Relaxed structures from a DFT study of Se on O's site in PbTiO3 (P4mm)

They can include metastable forms and reference structures, such as a clean host or a free molecule. Learned potentials proposed many of the starting structures, and made any amorphous part.

A periodic cell (O35Pb12SeTi12, charge +6), relaxed in r2SCAN with forces of up to 0.25 eV/Å left:
60
Lattice="7.6846 -3.8423 4.4826 3.8423 7.6846 -4.4826 -3.8423 7.6846 4.4826" pbc="T T T"
O 3.776 5.846 -2.875
Ti 5.702 5.89 -2.371
Ti 1.922 5.855 -2.221
O 1.894 1.968 -0.78
O 5.687 5.824 -0.611
O 1.943 5.742 -0.466
O 1.837 9.647 -0.399
Pb 10.809 3.741 -0.075
Pb 0.08 3.857 -0.005
Pb 7.358 3.899 0.045
Pb 0.073 11.723 0.022
Pb 7.564 7.587 0.077
Pb 3.802 7.68 0.121
Pb 3.777 11.63 0.076
Pb 3.821 3.868 0.155
Pb 0.09 7.684 0.171
O -0.003 5.727 1.648
O 1.697 0.233 1.709
O 3.794 9.635 1.673
O -0.048 9.676 1.653
O 1.909 11.65 1.712
O 5.927 0.091 1.79
O 7.721 2.094 1.811
O 1.759 3.671 1.787
O 5.704 3.885 1.847
O 9.714 3.993 1.844
O 3.76 5.684 1.797
O 5.634 7.638 1.817
O 1.866 7.688 1.79
O 3.965 1.882 1.888
O 7.516 5.799 1.883
Ti 5.679 9.584 1.987
Ti 1.87 9.705 2.043
Ti 1.861 5.784 2.175
Ti 2.187 1.912 2.348
Ti 9.276 5.766 2.33
Ti 5.87 2.014 2.387
Ti 5.603 5.776 2.359
O -1.916 5.614 3.762
Se -1.957 7.902 3.77
O 5.654 9.712 3.837
O 5.772 -1.989 3.928
O 1.935 9.689 3.863
O 1.855 5.842 3.97
O 1.982 1.846 4.138
O 5.834 1.894 4.151
O 5.653 5.793 4.163
Pb 3.871 7.961 4.479
Pb 3.71 3.856 4.616
Pb 0.574 7.739 4.655
O 5.973 -0.225 6.2
O 3.852 1.804 6.18
O 1.916 3.872 6.209
O 3.825 5.757 6.163
O -0.015 5.958 6.185
Ti 5.729 6.03 6.17
O 5.691 7.832 6.201
Ti 5.764 1.663 6.44
O 5.755 3.837 6.496
Ti 1.93 5.767 6.628

A periodic cell (O35Pb12SeTi12, charge +5, atomic moments summing to 0.8 μB), relaxed in r2SCAN with forces of up to 0.33 eV/Å left:
60
Lattice="7.6846 -3.8423 4.4826 3.8423 7.6846 -4.4826 -3.8423 7.6846 4.4826" pbc="T T T"
O 3.768 5.822 -2.823
Ti 5.711 5.905 -2.398
Ti 1.927 5.875 -2.184
O 1.892 1.971 -0.766
O 5.726 5.815 -0.636
O 1.927 5.728 -0.429
O 1.823 9.67 -0.34
Pb 10.75 3.774 -0.115
Pb 0.059 3.836 -0.023
Pb 0.04 11.74 0.034
Pb 3.838 3.838 0.132
Pb 7.353 3.896 0.057
Pb 7.563 7.575 0.078
Pb 3.811 7.67 0.122
Pb 0.062 7.684 0.22
O 3.798 9.629 1.633
O 1.689 0.227 1.701
O -0.005 5.709 1.658
O -0.049 9.69 1.673
O 1.918 11.668 1.672
O 7.728 2.104 1.806
O 1.758 3.655 1.754
O 5.721 3.89 1.839
O 3.771 5.671 1.765
O 5.62 7.617 1.777
O 1.862 7.679 1.822
O 5.931 0.109 1.855
O 3.98 1.903 1.864
O 7.518 5.818 1.914
O 9.724 4.005 1.957
Ti 5.682 9.574 1.978
Ti 1.887 9.741 1.997
Ti 1.877 5.735 2.138
Ti 2.207 1.907 2.322
Ti 5.868 1.993 2.397
Ti 5.604 5.767 2.366
Ti 9.27 5.77 2.387
O -1.93 5.61 3.763
Se -1.969 7.861 3.797
O 5.631 9.602 3.815
O 1.988 9.805 3.819
O 5.703 -1.89 3.919
O 1.89 5.72 3.929
O 1.987 1.852 4.106
O 5.831 1.888 4.166
O 5.636 5.816 4.17
Pb -0.045 3.969 4.54
Pb 0.66 7.76 4.492
Pb 3.912 7.974 4.49
Pb 3.708 3.883 4.641
O -0.013 5.957 6.137
O 5.981 -0.233 6.223
O 3.843 1.777 6.192
O 3.811 5.76 6.177
Ti 5.712 6.022 6.229
O 5.669 7.833 6.223
O 1.917 3.865 6.256
Ti 5.756 1.664 6.436
O 5.757 3.824 6.471
Ti 1.892 5.82 6.631

A periodic cell (O35Pb12SeTi12, charge +4), relaxed in r2SCAN with forces of up to 0.18 eV/Å left:
60
Lattice="7.6846 -3.8423 4.4826 3.8423 7.6846 -4.4826 -3.8423 7.6846 4.4826" pbc="T T T"
O 3.845 5.73 -2.802
Ti 5.763 5.791 -2.414
O 1.925 5.797 -0.564
O 5.84 5.788 -0.638
O 1.951 9.571 -0.553
O 1.95 1.927 -0.477
Pb 7.66 3.798 0.03
Pb 3.922 3.985 -0.018
Pb -0.016 7.674 0.103
Pb 3.762 7.657 0.119
Pb 0.035 11.482 0.107
Pb 3.793 11.498 0.111
Pb 7.629 7.35 0.316
Ti 1.686 1.911 1.405
O 1.879 0 1.571
O 7.731 1.898 1.635
O 1.909 3.812 1.631
O 3.826 5.736 1.645
O 5.717 0.023 1.688
O -0.088 1.924 1.678
O 3.797 1.889 1.686
O 5.716 3.814 1.678
O 9.597 3.818 1.685
O -0.053 5.745 1.746
O 1.935 7.662 1.711
O 3.882 9.58 1.7
O 1.941 11.506 1.667
O 7.621 5.685 1.782
O 5.762 7.627 1.778
O -0.012 9.581 1.788
Ti 5.926 1.932 2.099
Ti 1.892 5.707 2.106
Ti 9.644 1.914 2.153
Ti 5.658 5.703 2.225
Ti 9.574 5.689 2.178
Ti -1.87 9.649 2.187
Ti 1.932 9.582 2.166
Ti 5.746 9.572 2.22
Se 3.267 1.897 3.389
O 5.53 -1.834 3.946
O 6.064 1.95 3.866
O -2.03 5.701 3.863
O 1.965 5.729 3.882
O 1.929 9.594 3.931
O 5.614 5.676 4.001
O 5.81 9.572 3.979
Pb 7.514 0.143 4.449
Pb 0.106 7.539 4.424
Pb 7.551 11.332 4.455
Pb 3.85 7.686 4.556
Pb 3.828 4.142 4.829
O 5.654 -0.032 6.13
O 3.75 1.919 6.062
O -0.02 5.765 6.053
O 5.68 3.867 6.217
O 5.759 7.659 6.235
O 1.903 3.862 6.277
O 3.804 5.813 6.306
Ti 5.714 1.904 6.591
Ti 1.823 5.805 6.661

A periodic cell (O68Pb23SeTi23), relaxed in r2SCAN with forces of up to 0.11 eV/Å left:
115
Lattice="-11.5269 3.8423 0 0 -11.5269 4.4826 -3.8423 7.6846 8.9651" pbc="T T T"
O -9.602 3.828 1.435
O -3.837 -1.923 1.643
O -9.602 0.021 1.64
O -5.754 0.01 1.644
O -1.916 -0.003 1.632
O -11.534 1.93 1.639
O -7.67 1.93 1.633
O -3.83 1.927 1.654
Ti -1.898 1.93 2.045
Ti -9.602 1.954 2.042
Ti -9.607 -1.894 2.089
Ti -5.751 -1.91 2.075
Ti -1.923 -1.922 2.091
Ti -5.747 1.922 2.098
O -5.71 -5.773 3.831
O -9.604 -1.854 3.845
O -5.743 -1.893 3.84
O -1.826 1.918 3.807
O -9.603 2.017 3.805
O -9.605 -5.757 3.892
O -1.945 -5.735 3.851
O -1.936 -1.93 3.853
O -5.744 1.906 3.86
Se -9.613 5.746 3.875
Pb -7.586 -7.766 4.45
Pb -7.587 -3.737 4.448
Pb -3.842 -7.67 4.545
Pb -3.823 -3.826 4.544
Pb -11.615 -3.728 4.454
Pb -11.522 0.033 4.572
Pb -7.689 0.024 4.567
Pb -3.835 0.006 4.568
Pb -11.597 3.774 4.59
Pb -7.638 3.763 4.581
Pb -3.849 3.826 4.584
O -7.656 -5.751 5.918
O -11.549 -5.748 5.921
O -9.603 -3.804 5.913
Ti -9.607 -5.759 5.966
O -5.764 -7.686 6.118
O -1.918 -7.661 6.12
O -3.856 -5.753 6.134
O -5.77 -3.827 6.114
O -1.937 -3.838 6.143
O -11.545 -1.907 6.114
O -7.67 -1.91 6.113
O -3.84 -1.928 6.147
O -9.607 -0.004 6.132
O -5.744 -0.005 6.136
O -3.837 1.907 6.145
O -11.536 1.883 6.218
O -7.68 1.88 6.213
O -13.477 3.83 6.218
O -5.73 3.825 6.191
O -13.488 7.671 6.181
O -9.608 3.807 6.292
O -7.673 5.749 6.277
O -11.553 5.755 6.29
Ti -5.788 -5.757 6.537
Ti -9.608 -1.938 6.532
Ti -1.942 -5.747 6.594
Ti -5.75 -1.914 6.596
Ti -5.751 1.905 6.63
Ti -5.789 5.747 6.633
Ti -1.932 -1.929 6.65
Ti -9.609 1.917 6.668
Ti -9.616 5.749 6.685
Ti -13.444 5.753 6.666
O -5.861 -5.766 8.299
O -9.611 -2.018 8.293
O -13.472 -1.908 8.356
O -5.751 -1.915 8.356
O -13.472 1.891 8.41
O -9.614 1.875 8.428
O -5.741 1.892 8.387
O -5.749 5.743 8.396
O -13.481 5.764 8.427
O -13.474 9.566 8.354
O -9.608 5.756 8.457
Pb -3.938 7.601 8.935
Pb -7.629 -3.802 9.049
Pb -7.689 -0.014 9.043
Pb -7.693 3.849 9.028
Pb -3.841 3.832 9.033
Pb -11.522 7.674 9.032
Pb -7.701 7.69 9.027
Pb -3.855 -3.861 9.063
Pb -11.595 -3.8 9.051
Pb -11.529 -0.016 9.061
Pb -3.847 -0.008 9.059
Pb -11.529 3.844 9.057
O -3.856 -5.766 10.614
O -7.687 -1.899 10.649
O -3.841 -1.915 10.648
O -13.471 0.003 10.642
O -9.607 -0.016 10.613
O -5.761 0.002 10.632
O -11.539 1.906 10.633
O -7.68 1.913 10.589
O -3.846 1.925 10.636
O -13.443 3.838 10.647
O -9.61 3.838 10.624
O -5.772 3.844 10.61
O -11.527 5.77 10.624
O -5.742 -3.847 10.682
O -11.536 -1.899 10.677
O -9.606 -3.835 10.756
Ti -9.593 1.91 11.04
Ti -13.464 -1.935 11.084
Ti -9.6 -1.948 11.105
Ti -5.775 -1.919 11.089
Ti -13.453 1.921 11.07
Ti -5.771 1.935 11.052
O -5.809 -1.907 12.842
O -9.582 -1.907 12.87

A periodic cell (O68Pb23SeTi23, charge +2), relaxed in r2SCAN with forces of up to 0.13 eV/Å left:
115
Lattice="-11.5269 3.8423 0 0 -11.5269 4.4826 -3.8423 7.6846 8.9651" pbc="T T T"
O -9.625 3.836 1.417
O -1.901 0.011 1.553
O -11.533 1.954 1.562
O -1.909 -3.803 1.747
O -9.626 0.031 1.704
O -5.773 0.023 1.698
O -3.823 1.917 1.714
O -7.68 1.961 1.703
O -3.811 -1.888 1.756
Ti -9.61 -1.882 2.127
Ti -5.743 -1.895 2.115
Ti -1.869 -1.85 2.097
Ti -1.872 1.911 2.059
Ti -9.624 1.987 2.05
Ti -5.737 1.926 2.15
O -1.73 1.753 3.822
O -9.77 2.122 3.813
O -1.964 -5.761 3.897
O -9.595 -5.732 3.914
O -5.7 -5.739 3.882
O -9.597 -1.871 3.889
O -5.784 -1.893 3.886
O -1.653 -1.634 3.869
O -5.731 1.921 3.914
Se -9.801 5.561 3.894
Pb -7.565 -7.783 4.484
Pb -11.638 -3.711 4.466
Pb -7.585 -3.714 4.461
Pb -3.836 -7.676 4.583
Pb -3.853 -3.86 4.589
Pb -7.683 0.01 4.603
Pb -3.842 0.026 4.576
Pb -11.485 0.055 4.568
Pb -7.603 3.744 4.597
Pb -3.856 3.849 4.616
Pb -11.62 3.775 4.787
O -11.557 -5.751 5.903
Ti -9.607 -5.751 5.905
O -7.682 -5.752 6.027
O -9.61 -3.823 6.018
O -5.763 -3.82 6.112
O -11.546 -1.914 6.139
O -7.687 -1.896 6.117
O -5.751 -7.677 6.157
O -1.921 -7.669 6.183
O -3.845 -5.719 6.154
O -1.897 -3.808 6.171
O -3.833 -1.893 6.202
O -9.636 0.022 6.164
O -5.768 -0.003 6.185
O -7.681 1.908 6.244
O -3.823 1.882 6.179
O -11.529 1.977 6.152
O -13.404 3.845 6.16
O -5.716 3.821 6.196
O -13.481 7.675 6.2
O -7.696 5.724 6.254
O -9.622 7.672 6.258
O -9.628 3.822 6.359
O -11.552 5.745 6.359
Ti -5.787 -5.758 6.574
Ti -1.93 -5.749 6.618
Ti -9.63 -1.935 6.563
Ti -5.781 -1.919 6.62
Ti -5.801 5.738 6.646
Ti -1.964 -1.953 6.679
Ti -9.573 1.926 6.708
Ti -5.74 1.9 6.666
Ti -13.448 5.794 6.709
Ti -9.612 5.757 6.748
O -5.827 -5.771 8.336
O -9.622 -2.005 8.323
O -5.838 -1.985 8.38
O -13.467 -1.898 8.378
O -13.45 1.895 8.434
O -5.737 1.911 8.42
O -5.778 5.744 8.405
O -13.453 9.569 8.382
O -9.624 1.866 8.463
O -13.504 5.768 8.466
O -9.585 5.779 8.517
Pb -3.94 7.617 8.882
Pb -3.866 -3.866 9.079
Pb -11.612 -3.752 9.069
Pb -7.68 -3.839 9.133
Pb -11.521 0 9.094
Pb -7.699 -0.001 9.066
Pb -3.854 0.015 9.103
Pb -3.847 3.835 9.064
Pb -11.516 3.861 9.1
Pb -7.674 3.875 9.104
Pb -11.535 7.689 9.099
Pb -7.711 7.717 9.054
O -3.863 -5.756 10.648
O -5.803 -3.86 10.636
O -7.709 -1.954 10.596
O -5.787 0.004 10.646
O -7.684 1.931 10.631
O -11.537 -1.902 10.695
O -3.853 -1.933 10.667
O -13.467 0.011 10.675
O -9.598 -0.016 10.671
O -11.539 1.913 10.672
O -3.857 1.909 10.679
O -13.46 3.837 10.664
O -9.604 3.852 10.672
O -11.532 5.771 10.667
Ti -13.464 -1.915 11.118
Ti -9.614 -1.944 11.123
Ti -5.784 -1.904 11.072
Ti -13.45 1.935 11.075
Ti -9.591 1.921 11.085
Ti -5.782 1.959 11.096
O -5.841 -1.892 12.822
O -9.584 -1.913 12.887

A periodic cell (O68Pb23SeTi23, charge +4), relaxed in r2SCAN:
115
Lattice="-11.5269 3.8423 0 0 -11.5269 4.4826 -3.8423 7.6846 8.9651" pbc="T T T"
O -9.668 3.833 1.403
O -7.713 1.975 1.531
O -1.971 0.004 1.628
O -3.872 -1.907 1.689
O -9.608 0.029 1.679
O -5.803 0.04 1.717
O -11.56 1.938 1.662
O -3.917 1.967 1.698
Ti -9.616 1.971 2.021
Ti -9.617 -1.891 2.138
Ti -5.784 -1.899 2.121
Ti -1.951 -1.899 2.135
Ti -2.02 1.934 2.088
Ti -5.85 1.973 2.058
O -1.936 1.893 3.846
O -9.423 2.077 3.792
O -6.037 2.094 3.847
O -9.588 -5.716 3.916
O -5.822 -5.728 3.927
O -1.896 -5.715 3.891
O -9.601 -1.899 3.905
O -5.807 -1.935 3.897
O -1.943 -1.864 3.901
Pb -7.634 -7.812 4.374
Pb -11.711 -3.634 4.438
Pb -3.864 -7.666 4.535
Pb -7.601 -3.683 4.471
Pb -7.726 -0.04 4.546
Pb -3.85 3.857 4.547
Pb -3.819 -3.811 4.554
Pb -11.544 0.034 4.591
Pb -3.822 -0.01 4.57
Pb -11.601 3.828 4.57
Pb -7.651 3.495 4.759
Ti -9.878 -5.786 5.788
O -1.938 -7.652 6.142
O -5.801 -7.631 6.085
O -11.633 -5.772 6.06
O -9.626 -3.887 6.108
O -11.532 -1.91 6.128
O -7.688 -1.916 6.144
O -5.869 3.8 6.085
O -13.471 3.852 6.118
O -9.518 3.85 6.117
O -11.476 5.73 6.138
O -13.409 7.665 6.106
O -3.806 -5.727 6.171
O -5.806 -3.848 6.158
O -1.894 -3.814 6.182
O -3.848 -1.92 6.151
O -9.637 0.015 6.17
O -5.762 0.006 6.167
O -7.697 1.866 6.189
O -11.534 1.992 6.161
O -3.85 1.954 6.191
O -7.704 5.789 6.219
O -7.769 -5.817 6.376
Ti -5.638 -5.746 6.605
Ti -1.893 -5.748 6.638
Ti -9.609 -1.956 6.583
Ti -5.759 -1.913 6.606
Ti -1.948 -1.913 6.644
Ti -13.426 5.769 6.593
Ti -5.829 5.771 6.561
Ti -9.672 1.893 6.659
Ti -5.704 1.86 6.67
Ti -9.588 5.786 6.7
Se -8.604 -5.94 7.941
O -9.602 -1.95 8.341
O -5.782 5.736 8.331
O -13.436 5.777 8.348
O -13.478 9.555 8.332
O -5.673 -5.772 8.358
O -13.418 -1.95 8.4
O -5.751 -1.9 8.369
O -13.476 1.941 8.403
O -9.647 1.908 8.407
O -5.754 1.906 8.423
O -9.618 5.771 8.458
Pb -4.057 7.481 8.876
Pb -11.574 7.648 9.029
Pb -11.554 -3.806 9.065
Pb -3.841 -3.843 9.078
Pb -7.553 -3.548 9.111
Pb -11.524 0.002 9.074
Pb -3.848 0.015 9.076
Pb -7.712 0.068 9.098
Pb -3.846 3.82 9.058
Pb -11.548 3.853 9.07
Pb -7.711 3.866 9.076
Pb -7.753 7.689 9.067
O -3.871 -5.817 10.636
O -9.587 -3.848 10.65
O -11.533 -1.934 10.629
O -5.743 -3.812 10.692
O -7.684 -1.854 10.713
O -3.836 -1.897 10.683
O -13.47 0.011 10.669
O -9.644 0.005 10.678
O -5.75 0.03 10.69
O -11.562 1.928 10.659
O -7.71 1.927 10.677
O -3.846 1.948 10.663
O -13.458 3.851 10.655
O -9.636 3.853 10.671
O -5.795 3.868 10.653
O -11.548 5.77 10.66
Ti -13.48 -1.937 11.058
Ti -9.625 -1.924 11.103
Ti -13.458 1.943 11.053
Ti -9.633 1.944 11.128
Ti -5.779 1.967 11.08
Ti -5.747 -1.861 11.158
O -9.653 -1.895 12.87
O -5.799 -1.867 12.907

A periodic cell (O68Pb23SeTi23, charge +1, atomic moments summing to 0.8 μB), relaxed in r2SCAN:
115
Lattice="-11.5269 3.8423 0 0 -11.5269 4.4826 -3.8423 7.6846 8.9651" pbc="T T T"
O -9.604 3.834 1.452
O -7.676 1.938 1.629
O -3.841 -1.914 1.665
O -9.608 0.028 1.659
O -5.762 0.022 1.684
O -1.92 0.003 1.656
O -11.538 1.936 1.665
O -3.84 1.94 1.697
Ti -9.612 -1.887 2.106
Ti -5.754 -1.902 2.095
Ti -1.931 -1.917 2.115
Ti -5.765 1.941 2.12
Ti -1.898 1.935 2.071
Ti -9.604 1.965 2.06
O -1.822 1.936 3.832
O -9.578 2.032 3.824
O -9.611 -5.756 3.896
O -5.72 -5.767 3.851
O -1.941 -5.731 3.873
O -9.61 -1.852 3.862
O -5.747 -1.895 3.863
O -1.95 -1.919 3.879
O -5.824 1.979 3.888
Se -9.614 5.745 3.871
Pb -7.582 -7.773 4.454
Pb -11.63 -3.717 4.46
Pb -7.575 -3.719 4.454
Pb -3.846 -7.667 4.565
Pb -3.824 -3.835 4.566
Pb -11.529 0.029 4.59
Pb -7.707 0.026 4.566
Pb -3.842 -0.002 4.586
Pb -11.622 3.757 4.604
Pb -3.853 3.832 4.567
Pb -7.65 3.763 4.658
Ti -9.609 -5.751 5.906
O -7.671 -5.752 5.949
O -9.612 -3.807 5.936
O -11.545 -5.745 5.956
O -5.773 -7.679 6.116
O -1.915 -7.661 6.124
O -5.774 -3.825 6.132
O -11.545 -1.9 6.114
O -7.676 -1.91 6.13
O -5.757 0.007 6.146
O -13.457 7.672 6.148
O -3.854 -5.756 6.169
O -1.94 -3.84 6.179
O -3.847 -1.918 6.156
O -9.606 0.005 6.151
O -11.544 1.894 6.235
O -7.689 1.914 6.182
O -3.844 1.936 6.156
O -13.492 3.834 6.225
O -5.772 3.835 6.161
O -9.611 3.82 6.309
O -11.549 5.755 6.297
O -7.682 5.764 6.289
O -9.612 7.69 6.28
Ti -9.611 -1.939 6.546
Ti -5.794 -5.755 6.554
Ti -1.933 -5.76 6.614
Ti -5.757 -1.912 6.606
Ti -5.749 1.906 6.628
Ti -5.794 5.76 6.639
Ti -1.943 -1.934 6.67
Ti -9.623 1.919 6.68
Ti -13.447 5.75 6.667
Ti -9.613 5.755 6.716
O -5.868 -5.779 8.315
O -9.63 -2.019 8.307
O -13.474 9.565 8.349
O -13.42 -1.962 8.38
O -5.75 -1.917 8.366
O -13.485 1.896 8.429
O -9.609 1.875 8.438
O -5.756 1.902 8.384
O -5.751 5.745 8.401
O -13.487 5.775 8.426
O -9.61 5.766 8.486
Pb -3.955 7.59 8.952
Pb -3.855 -3.854 9.073
Pb -11.584 -3.806 9.139
Pb -7.611 -3.775 9.056
Pb -11.518 -0.014 9.058
Pb -7.687 -0.001 9.062
Pb -3.852 0.005 9.068
Pb -3.843 3.838 9.056
Pb -11.527 3.855 9.072
Pb -7.695 3.854 9.053
Pb -11.529 7.678 9.054
Pb -7.709 7.704 9.061
O -3.858 -5.785 10.622
O -11.534 -1.925 10.647
O -3.839 -1.92 10.649
O -13.467 -0.001 10.643
O -9.616 -0.017 10.63
O -5.76 0.006 10.649
O -11.543 1.91 10.642
O -7.684 1.911 10.61
O -3.852 1.931 10.649
O -9.613 3.842 10.644
O -5.776 3.849 10.633
O -11.531 5.772 10.646
O -5.735 -3.844 10.684
O -7.683 -1.902 10.66
O -13.451 3.841 10.655
Ti -13.474 -1.926 11.081
Ti -9.589 -1.943 11.113
Ti -5.768 -1.91 11.105
Ti -13.452 1.929 11.061
Ti -9.598 1.916 11.06
Ti -5.775 1.941 11.073
O -9.588 -1.903 12.876
O -5.803 -1.908 12.857

A periodic cell (O68Pb23SeTi23, charge +3, atomic moments summing to 0.8 μB), relaxed in r2SCAN:
115
Lattice="-11.5269 3.8423 0 0 -11.5269 4.4826 -3.8423 7.6846 8.9651" pbc="T T T"
O -9.661 3.856 1.456
O -1.961 0.008 1.634
O -11.556 1.939 1.638
O -7.697 1.952 1.649
O -3.853 -1.918 1.696
O -9.612 0.024 1.671
O -5.77 0.02 1.712
O -3.898 1.974 1.677
Ti -9.605 -1.888 2.128
Ti -5.763 -1.912 2.126
Ti -1.94 -1.907 2.134
Ti -5.797 1.928 2.138
Ti -2.005 1.938 2.079
Ti -9.628 1.963 2.07
O -1.929 1.911 3.836
O -9.598 2 3.831
O -9.51 -5.752 3.885
O -5.818 -5.76 3.91
O -1.952 -5.722 3.887
O -9.584 -1.873 3.89
O -5.788 -1.945 3.902
O -1.903 -1.883 3.899
O -5.791 1.923 3.907
Pb -11.714 -3.603 4.428
Pb -7.626 -7.843 4.458
Pb -7.601 -3.669 4.455
Pb -3.894 -7.638 4.587
Pb -3.835 -3.847 4.611
Pb -7.702 -0.002 4.592
Pb -3.834 -0.012 4.601
Pb -11.528 0.052 4.597
Pb -11.578 3.775 4.62
Pb -3.812 3.802 4.614
Pb -7.545 3.598 4.707
Ti -9.871 -5.753 5.754
O -9.648 -3.831 5.946
O -11.641 -5.741 5.983
O -1.947 -7.644 6.146
O -11.548 -1.91 6.145
O -7.679 -1.921 6.126
O -13.413 7.654 6.145
O -5.837 -7.627 6.188
O -5.835 -3.883 6.189
O -1.914 -3.837 6.216
O -3.849 -1.952 6.2
O -9.62 0.005 6.17
O -5.742 -0.024 6.206
O -11.53 1.942 6.185
O -3.815 1.895 6.216
O -13.439 3.823 6.172
O -9.557 3.837 6.21
O -5.734 3.787 6.235
O -11.472 5.743 6.168
O -3.85 -5.738 6.261
O -7.662 1.864 6.252
O -7.665 5.742 6.29
O -7.867 -5.761 6.602
Ti -9.609 -1.948 6.56
Ti -5.764 -1.934 6.628
Ti -13.411 5.741 6.64
Ti -5.796 5.727 6.617
Ti -5.704 -5.76 6.723
Ti -1.911 -5.759 6.674
Ti -1.938 -1.941 6.682
Ti -9.615 1.917 6.669
Ti -5.71 1.857 6.707
Ti -9.569 5.748 6.726
Se -8.995 -5.776 8.014
O -9.573 -2.003 8.318
O -13.42 9.583 8.349
O -13.401 -1.971 8.436
O -5.787 -1.943 8.395
O -13.455 1.917 8.444
O -9.62 1.895 8.422
O -5.753 5.745 8.39
O -13.42 5.758 8.396
O -5.725 -5.766 8.477
O -5.735 1.874 8.465
O -9.611 5.755 8.486
Pb -4.037 7.485 8.89
Pb -3.833 -3.858 9.11
Pb -11.556 -3.818 9.09
Pb -11.491 -0.016 9.055
Pb -7.704 0.034 9.083
Pb -3.842 0.007 9.096
Pb -3.846 3.816 9.065
Pb -11.519 3.851 9.07
Pb -7.701 3.851 9.08
Pb -11.552 7.661 9.065
Pb -7.733 7.689 9.062
Pb -7.529 -3.629 9.173
O -11.508 -1.958 10.623
O -11.533 1.915 10.628
O -3.83 -5.78 10.673
O -9.553 -3.867 10.685
O -5.736 -3.826 10.722
O -7.674 -1.883 10.694
O -3.82 -1.921 10.699
O -13.424 -0.001 10.653
O -9.625 -0.019 10.664
O -5.746 0.013 10.692
O -7.702 1.913 10.663
O -3.843 1.925 10.674
O -13.439 3.841 10.66
O -9.619 3.841 10.676
O -5.777 3.857 10.653
O -11.53 5.768 10.669
Ti -13.427 1.93 11.028
Ti -13.452 -1.933 11.073
Ti -9.613 -1.941 11.112
Ti -9.623 1.923 11.115
Ti -5.788 1.959 11.077
Ti -5.739 -1.87 11.164
O -9.655 -1.886 12.878
O -5.825 -1.866 12.909

A periodic cell (O68Pb23SeTi23, charge +6), relaxed in r2SCAN:
115
Lattice="-11.5269 3.8423 0 0 -11.5269 4.4826 -3.8423 7.6846 8.9651" pbc="T T T"
O -9.598 3.776 1.635
O -3.849 -1.932 1.717
O -5.761 -0.01 1.746
O -1.907 -0.001 1.697
O -11.541 1.887 1.696
O -7.672 1.884 1.693
O -3.838 1.924 1.707
O -7.7 -1.943 1.792
O -9.623 -0.061 1.78
Ti -1.943 -1.918 2.141
Ti -9.606 1.869 2.136
Ti -1.893 1.931 2.083
Ti -9.598 -1.933 2.243
Ti -5.743 -1.926 2.174
Ti -5.742 1.912 2.158
O -5.783 -5.799 3.889
O -1.945 -5.804 3.924
O -5.739 -1.943 3.945
O -1.898 -1.888 3.914
O -9.61 1.949 3.892
O -5.788 1.96 3.931
O -1.899 2.031 3.868
O -9.587 -5.803 3.969
O -9.601 -1.923 4.075
Pb -11.735 -3.762 4.43
Pb -7.441 -3.796 4.426
Pb -7.504 -7.912 4.462
Pb -11.666 0.168 4.481
Pb -7.544 0.152 4.484
Pb -3.861 -7.682 4.577
Pb -3.817 -3.844 4.588
Pb -3.823 -0.006 4.609
Pb -11.599 3.834 4.588
Pb -7.669 3.816 4.594
Pb -3.968 3.822 4.586
Ti -9.598 -5.979 5.811
O -5.785 -7.702 6.145
O -1.896 -7.687 6.104
O -5.763 -3.857 6.12
O -11.527 -1.911 6.062
O -7.688 -1.934 6.072
Ti -9.599 -1.704 6.058
O -11.538 1.963 6.144
O -7.698 1.972 6.15
O -9.627 3.942 6.149
O -11.456 -5.767 6.19
O -7.743 -5.755 6.177
O -3.845 -5.783 6.165
O -9.629 -3.873 6.246
O -1.92 -3.833 6.195
O -3.841 -1.899 6.193
O -5.798 0.002 6.182
O -9.603 0.075 6.183
O -3.865 1.896 6.237
O -13.435 3.841 6.191
O -5.789 3.831 6.197
O -11.564 5.845 6.161
O -7.671 5.821 6.169
O -13.565 7.666 6.252
Ti -5.786 -5.777 6.569
Ti -1.919 -5.772 6.562
Ti -5.767 -1.925 6.579
Ti -9.616 2.029 6.617
Ti -9.617 5.822 6.645
Ti -1.933 -1.933 6.674
Ti -5.768 1.893 6.68
Ti -13.496 5.693 6.719
Ti -5.763 5.689 6.693
Se -9.659 -3.899 7.994
O -9.607 -2.182 8.131
O -5.773 -5.732 8.348
O -13.417 -2.031 8.348
O -5.783 -2.01 8.36
O -13.439 1.896 8.442
O -5.793 1.877 8.44
O -9.622 1.967 8.368
O -9.628 5.855 8.396
O -13.473 5.691 8.47
O -5.763 5.721 8.456
O -13.46 9.584 8.465
Pb -4.023 7.489 8.982
Pb -3.733 -3.869 9.072
Pb -11.531 -0.012 9.058
Pb -7.65 0.001 9.062
Pb -3.835 -0.004 9.103
Pb -11.513 3.838 9.104
Pb -7.704 3.822 9.1
Pb -3.844 3.771 9.129
Pb -11.534 7.621 9.116
Pb -7.728 7.686 9.097
Pb -12.051 -3.841 9.205
Pb -7.192 -3.841 9.159
O -9.612 -3.86 10.38
O -11.579 -2.011 10.626
O -7.644 -2.001 10.641
O -9.624 -0.091 10.612
O -11.538 1.872 10.643
O -7.702 1.864 10.647
O -3.855 -5.768 10.724
O -5.664 -3.859 10.722
O -3.808 -1.933 10.692
O -13.433 -0.012 10.682
O -5.768 -0.029 10.684
O -3.829 1.864 10.749
O -9.619 3.817 10.705
O -5.778 3.814 10.714
O -13.426 3.817 10.759
Ti -9.597 -1.996 11.035
Ti -13.435 1.923 11.086
Ti -9.603 1.883 11.091
Ti -5.784 1.923 11.115
Ti -13.499 -1.895 11.201
Ti -5.734 -1.89 11.167
O -9.637 -2.027 12.798
O -5.736 -1.899 12.926
